First-principles data

According to SevenNet-l3i5 (machine-learned potential), BaAsO₃ in Fm3̄m has a shear modulus (Hill average) of 53.81 GPa, a Young's modulus (Hill average) of 140.3 GPa, a Poisson's ratio (Hill average) of 0.303, a longitudinal speed of sound in a polycrystal of 5.499 km/s, a transverse speed of sound in a polycrystal of 2.922 km/s and an elastic Debye temperature of 406.1 K.
At the PBEsol level, ZnY in Pm3̄m (on the lattice of MgY) shows a density of states within about 0.2 eV of the Fermi level of 1.142 states/eV per atom and a mean Fermi velocity of 3.270 10⁵ m/s.
At the r2SCAN level, MgZnSiS₄ in Imma shows a density of 3.190 g/cm³, a mean distance to the nearest neighbour of 2.266 Å, a lattice constant a of 7.090 Å, a lattice constant b of 7.148 Å, a lattice constant c of 10.11 Å and a mean distance from Mg to its 6 nearest neighbours of 2.544 Å.
At the r2SCAN level, Sn₃C₅ in P4̄3m (remark: without LO-TO splitting) shows a top optical phonon of 672 cm-1.
According to PBEsol, BaMgPH in P63mc (-2% biaxial strain in the (0001) plane) has an energy relative to the unstrained cell of 6.131 meV/atom and a mean in-plane stress, positive in tension of -2.189 GPa.
At the PBEsol level, TaTiSi in Fmmm shows a lowest optical phonon at the zone centre (negative if imaginary) of 122.9 cm⁻¹, an electron-phonon coupling constant λ of 0.339 and an electrons' mean free path at 300 K of 5.093 nm.
At the LDA level, AuPt in P6̄m2 shows a volume of 19 Å³/atom.
According to HSE06, RhCuAg₄ in Pmmm has a longitudinal speed of sound in a polycrystal of 3.825 km/s, a transverse speed of sound in a polycrystal of 1.774 km/s and an elastic Debye temperature of 235.2 K.
At the SevenNet-0 (machine-learned potential) level, Pb2Cd2S3Te in Pm (+1.5% uniaxial strain along [010]) shows a volume of 32 Å³/atom.
According to HSE06, δ′-NbN in P63/mmc (-0.5% biaxial strain in the (11-20) plane) has a volume of 10 Å³/atom. In the lab, unstrained NbN (P63/mmc) shows a volume of 10.55 Å³/atom (diffraction).
According to GFN1-xTB (tight binding), Ga₆P₄AsSb in P3m1 has a lowest optical phonon at the zone centre (negative if imaginary) of 12.16 cm⁻¹.
At the rVV10 level, BiTe₂ in P1̄ shows a lowest optical phonon at the zone centre (negative if imaginary) of 23.24 cm⁻¹.
According to r2SCAN, MgZn₃S₃Se in P3m1 (remark: without LO-TO splitting) has a top optical phonon of 382 cm-1.
According to MACE-MPA-0 (machine-learned potential), ZrCo₂P₂ in P3̄m1 (+2% uniaxial strain along [11-20]) has a volume of 14 Å³/atom.
At the PBEsol level, Mg₂SnPbS₂Se₂ in Cm (+1% uniaxial strain along [001]) shows a lowest optical phonon at the zone centre (negative if imaginary) of 55.33 cm⁻¹.
According to PBEsol, Nb₄B₂SnSb in P6̄m2 has a lowest optical phonon at the zone centre (negative if imaginary) of 88.08 cm⁻¹, a resistivity from phonons at 300 K (in the basal plane) of 21.04 μΩ cm, a resistivity from phonons at 300 K (along c) of 23.64 μΩ cm, an electron-phonon coupling constant λ of 0.246 and an electrons' mean free path at 300 K of 11.93 nm.
According to SevenNet-l3i5 (machine-learned potential), MgZn2As2 in P-3m1 has a bulk modulus of 56 GPa.
According to rSCAN, Al₄P₂AsSb in Amm2 (+1.5% biaxial strain in the (001) plane) has a volume of 23 Å³/atom.
At the SevenNet-l3i5+D3(BJ) (machine-learned potential) level, ordered Ba₀.₂₅Ca₀.₇₅Se in Cmmm shows a bulk modulus of 47 GPa.
According to PBEsol, Cs3AgBr2 in I4/mmm has a bulk modulus of 10 GPa.
According to r2SCAN, SrCa₂PbTe₂Se₂ in P2/m has a highest zone-centre vibration of the computed cell of 222.8 cm⁻¹ and an energy of mixing from SrCa2PbTe4 and SrCa2PbSe4 in the P2/m structure of 53.17 meV/atom.
According to PBEsol, CuSnAsTe in R3m has an elastic Debye temperature of 201.0 K.
At the rev-vdW-DF2 level, Pt₃S₄Se₂ in P3m1 shows a shear modulus (Hill average) of 37.68 GPa, a Young's modulus (Hill average) of 91.60 GPa, an elastic constant C11 of 196.8 GPa, an elastic constant C12 of 59.70 GPa, an elastic constant C13 of 31.71 GPa and an elastic constant C33 of 32.63 GPa.
According to PBEsol, MgCd2STe2 in P3m1 has a volume of 30 Å³/atom.
According to PBEsol, NbVAl₆ in P4/mmm has a density of states within about 0.2 eV of the Fermi level of 0.202 states/eV per atom, a shear modulus (Hill average) of 107.3 GPa, a Young's modulus (Hill average) of 252.6 GPa, an elastic constant C11 of 247.6 GPa, an elastic constant C12 of 100.2 GPa and an elastic constant C13 of 49.88 GPa.
According to HSE06, SrPt2Zn3 in P6/mmm has an energy of formation of -0.7 eV/atom.
At the r2SCAN level, Hf2ZrRh in P4/mmm (remark: doubtful) shows an electron-phonon coupling constant λ of 0.897.
According to r2SCAN, cubic Laves phase SrPd₂ in Fd3̄m has a lattice constant a of 7.857 Å, a density of 8.229 g/cm³ and a mean distance to the nearest neighbour of 2.938 Å. In experiments on it, a = 7.826 Å (powder) and the density is 8.474 g/cm³ (Cu2Mg type (C15)).
At the WC level, ZrVNiSi₃ in Amm2 (remark: doubtful: it includes the strain energy of another functional's geometry) shows an energy of formation of -0.5 eV/atom.
At the r2SCAN level, CaRuZn in Imma shows an electron-phonon coupling constant λ of 0.599 and an electrons' mean free path at 300 K of 4.123 nm.
According to HSE06, delafossite RhPdO₂ (-2% uniaxial strain along [11-20]) has a lowest optical phonon at the zone centre (negative if imaginary) of 153.3 cm⁻¹.
At the PBEsol level, Sr₂AsBr in R3̄m (+1.2% biaxial strain in the (0001) plane) shows a static permittivity of 13.